DFT results

PbEuCl4 in P4/mmm, #123 / r²SCAN+rVV10 / atomic volume: 27.7 A^3/atom
MgIn2SnP4 in I-4, #82 / r²SCAN+rVV10 / calculated bandgap energy: 1.23 eV
MgPH in C2, #5 / r²SCAN / volumetric mass density: 1.80 g/cm^3 / signed distance to the hull of all other phases (positive above): 26 meV/atom / crystal binding energy relative to isolated atoms: 2.93 eV per atom
Hf3TiO8 in I-42m, #121 / r²SCAN / net magnetization: 0.00 μB/atom
ThAuSn in Imm2 / phonons alone in PBEsol, at 300 K / electron mean free path at room temperature: 7.8 nm
BiCd2O2(AsO4) in Cmc21, #36 / r²SCAN / atomic volume: 14.2 A^3/atom
Hg3RhSe2F5 in Cm, #8 / r²SCAN+D4 / net magnetization: 0.00 μB/atom
Ba2Cd2SbAs2 in C2/m, #12 / r²SCAN+rVV10, averaged at 300 K / average hole effective mass: 0.36 m_e
CsAc2CuTeSe3 in Cmcm, #63 / r²SCAN / ΔEf: -1.75 eV per atom
LiPt2Zn in P4/mmm / r²SCAN / ρph(300 K) along the best-conducting direction (r2SCAN): 4.02 uOhm cm / ratio of the largest to the smallest principal resistivity calculated with r2SCAN: 1.01 / phonon-limited electrical resistivity at 77 K from the Ziman formula: 0.78 uOhm cm / temperature coefficient of the phonon-limited resistivity at room temperature in r2SCAN: 0.359 % per K / Drude relaxation time at room temperature (r2SCAN): 25.2 fs / plasma energy ħω_p (r2SCAN): 6.91 eV
KTlF2 in P4mm, #99 / HSE06 / calculated bandgap energy: 3.73 eV
NaMn2SbS in P4mm, #99 / r²SCAN / net magnetization: 0.00 μB/atom
Sr3LuAlO6 in R-3c, #167 / r²SCAN / volumetric mass density: 6.18 g/cm^3 / signed distance to the hull of all other phases (positive above): 35 meV/atom / crystal binding energy relative to isolated atoms: 6.04 eV per atom
LaLuTe4 in P4mm, #99 / r²SCAN+rVV10 / volumetric mass density: 7.65 g/cm^3 / signed distance to the hull of all other phases (positive above): 86 meV/atom / crystal binding energy relative to isolated atoms: 4.53 eV per atom / DOS(EF): 0.16 per eV per atom
Cs2TlIrBr6 in P63mc, #186 / r²SCAN / atomic volume: 38.0 A^3/atom
Mg2IrH3 in P4/mmm, #123 / r²SCAN / ω_log (r2SCAN): 29.9 meV / λ⟨ω²⟩ (r2SCAN): 684 meV²
Rb2KLuF6 in P21/c / r²SCAN / net magnetization: 0.00 μB/atom
ZrCl4 in P2/c / r²SCAN+rVV10 / frequency of the lowest-lying optical mode: 47 1/cm / highest zone-centre vibrational frequency including the LO shift: 432 1/cm
Cr2N in P-31m, #162 / r²SCAN / net magnetization: 0.00 μB/atom
ZrTa3H4 in P2/m / r²SCAN / atomic volume: 10.7 A^3/atom
OsIr3PtBe3 in P4mm / GGA-PBEsol / volumetric mass density: 17.72 g/cm^3 / DOS(EF): 0.30 per eV per atom
LiCu3Be2 in P4/mmm / r²SCAN / atomic volume: 10.6 A^3/atom
Na5NbO5 in C2/c / r²SCAN / atomic volume: 13.9 A^3/atom [measured: volume = 13.87 Å³/atom (diffraction)]
Sr2Au2GeSi in P-6m2 / GGA-PBEsol / ρ(300 K): 30.0 uOhm cm